Q: What does DFT (r2SCAN) give for LiSbO3 (space group Pnna, no. 52)?
A: The cell volume per atom is 10.8 Å3/atom.
Experimentally, LiSbO3 (Pnna) has a volume of 10.78 Å³/atom (diffraction).